Simulation summary

MoW2 intermetallic in Immm / BLYP / density of states within about 0.2 eV of the Fermi level: 0.801 states/eV per atom / mean Fermi velocity: 6.585 10⁵ m/s
AlB2-type LuB2 in P6/mmm / PBE / density of states within about 0.2 eV of the Fermi level: 0.289 states/eV per atom / mean Fermi velocity: 6.827 10⁵ m/s / Drude plasma energy (mean over directions): 5.748 eV / Drude plasma energy (in the basal plane): 5.824 eV / Drude plasma energy (along c): 5.593 eV / resistivity times mean free path, ρλ (mean over directions): 10.54 10⁻¹⁶ Ω m²
W2NiB2 (tungsten nickel boride) in Immm / PBE / density of states within about 0.2 eV of the Fermi level: 0.305 states/eV per atom
A15 trivanadium silicide, pressure: 3 GPa / PBEsol / density of states within about 0.2 eV of the Fermi level: 1.470 states/eV per atom
gold / WC / density of states within about 0.2 eV of the Fermi level: 0.285 states/eV per atom / mean Fermi velocity: 13.34 10⁵ m/s / Drude plasma energy (mean over directions): 8.931 eV / resistivity times mean free path, ρλ (mean over directions): 8.360 10⁻¹⁶ Ω m² [experimental value: plasma energy = 9.02 eV (Drude fit to measurements, epsilon infinity taken as 1)]
Heusler TiNi2Ga in Fm-3m / LDA / density of states within about 0.2 eV of the Fermi level: 0.814 states/eV per atom / mean Fermi velocity: 2.788 10⁵ m/s / shear modulus (Hill average): 59.94 GPa / Young's modulus (Hill average): 163.9 GPa / elastic constant C11: 238.6 GPa / elastic constant C12: 188.7 GPa
Mo3Cu intermetallic in Pm-3m / LDA / density of states within about 0.2 eV of the Fermi level: 0.582 states/eV per atom / mean Fermi velocity: 6.209 10⁵ m/s
C15 CaAl2 in Fd-3m / optB88-vdW / density of states within about 0.2 eV of the Fermi level: 0.476 states/eV per atom
MoCoCu2 intermetallic in P4mm, in the TiCoCu2 lattice / LDA / density of states within about 0.2 eV of the Fermi level: 1.125 states/eV per atom / mean Fermi velocity: 1.709 10⁵ m/s / largest spin moment on one atom: 0.000 μB
AlAg intermetallic in R-3m, in the AlCu lattice / PBEsol / density of states within about 0.2 eV of the Fermi level: 0.304 states/eV per atom / mean Fermi velocity: 8.523 10⁵ m/s / Drude plasma energy (mean over directions): 7.674 eV / Drude plasma energy (in the basal plane): 7.964 eV / Drude plasma energy (along c): 7.057 eV / resistivity times mean free path, ρλ (mean over directions): 8.626 10⁻¹⁶ Ω m²
cobalt monotelluride in P6_3/mmc / PBEsol (remark: doubtful) / density of states within about 0.2 eV of the Fermi level: 0.789 states/eV per atom / mean Fermi velocity: 3.360 10⁵ m/s / Drude plasma energy (mean over directions): 4.872 eV / Drude plasma energy (along c): 5.075 eV
D022 titanium trialuminide / PBE / density of states within about 0.2 eV of the Fermi level: 0.446 states/eV per atom / mean Fermi velocity: 4.551 10⁵ m/s
LaN2 (lanthanum nitride) in Fm-3m / LDA / density of states within about 0.2 eV of the Fermi level: 1.350 states/eV per atom / mean Fermi velocity: 3.205 10⁵ m/s
Ti2AgAl intermetallic in I4/mmm / PBE / density of states within about 0.2 eV of the Fermi level: 1.028 states/eV per atom / mean Fermi velocity: 3.320 10⁵ m/s / spin polarisation near the Fermi level: -9.13 % / largest spin moment on one atom: 0.363 μB
half-Heusler MgPtSb in F-43m / PBEsol / density of states within about 0.2 eV of the Fermi level: 0.411 states/eV per atom / mean Fermi velocity: 8.028 10⁵ m/s / shear modulus (Hill average): 37.58 GPa / Young's modulus (Hill average): 100.5 GPa / elastic constant C11: 147.1 GPa / elastic constant C12: 80.13 GPa
Au3Cu in Pm-3m / r2SCAN (remark: doubtful) / density of states within about 0.2 eV of the Fermi level: 0.244 states/eV per atom
CoCuAl2 in Fm-3m / LDA / density of states within about 0.2 eV of the Fermi level: 0.489 states/eV per atom / mean Fermi velocity: 5.764 10⁵ m/s / shear modulus (Hill average): 73.42 GPa / Young's modulus (Hill average): 193.3 GPa / elastic constant C11: 218.1 GPa / elastic constant C12: 153.8 GPa
δ-hafnium(III) nitride / PBEsol / density of states within about 0.2 eV of the Fermi level: 0.298 states/eV per atom / mean Fermi velocity: 11.06 10⁵ m/s / shear modulus (Hill average): 172.6 GPa / Young's modulus (Hill average): 433.0 GPa / elastic constant C11: 656.1 GPa / elastic constant C12: 112.3 GPa [experimental value: shear modulus = 202 GPa (cubic), Young's modulus = 464 GPa (NaCl type), C11 = 679 GPa (rock salt), C12 = 119 GPa (rock salt)]
HfZn3 intermetallic in I4/mmm, in the HfAl3 lattice / r2SCAN / density of states within about 0.2 eV of the Fermi level: 0.820 states/eV per atom / mean Fermi velocity: 4.768 10⁵ m/s / Drude plasma energy (mean over directions): 6.222 eV / Drude plasma energy (in the basal plane): 6.004 eV / Drude plasma energy (along c): 6.637 eV / resistivity times mean free path, ρλ (mean over directions): 7.782 10⁻¹⁶ Ω m²
NbSiAs in P4/nmm / r2SCAN / density of states within about 0.2 eV of the Fermi level: 0.203 states/eV per atom / Drude plasma energy (mean over directions): 2.033 eV / Drude plasma energy (in the basal plane): 2.111 eV / Drude plasma energy (along c): 1.865 eV / resistivity times mean free path, ρλ (mean over directions): 56.62 10⁻¹⁶ Ω m² / resistivity times mean free path, ρλ (in the basal plane): 51.23 10⁻¹⁶ Ω m²
fcc titanium / PBE / density of states within about 0.2 eV of the Fermi level: 1.715 states/eV per atom / mean Fermi velocity: 3.400 10⁵ m/s / Drude plasma energy (mean over directions): 5.739 eV / resistivity times mean free path, ρλ (mean over directions): 5.515 10⁻¹⁶ Ω m² [experimental value: Ti (P63/mmc): plasma energy = 2.52 eV (Drude fit by eye to infrared optical constants)]
L12 ScGa3, in the ScAl3 lattice / PBEsol / density of states within about 0.2 eV of the Fermi level: 0.414 states/eV per atom / mean Fermi velocity: 6.916 10⁵ m/s
aluminium / RPBE / density of states within about 0.2 eV of the Fermi level: 0.413 states/eV per atom / mean Fermi velocity: 14.38 10⁵ m/s / Drude plasma energy (mean over directions): 12.48 eV / resistivity times mean free path, ρλ (mean over directions): 5.008 10⁻¹⁶ Ω m² [experimental value: plasma energy = 14.98 eV, product of resistivity and mean free path = 7.6 10⁻¹⁶ Ω m² (single crystal, by Fuchs' model, residual resistivity against thickness)]
Ti3WAl2C2 in P3m1 / PBE / density of states within about 0.2 eV of the Fermi level: 0.368 states/eV per atom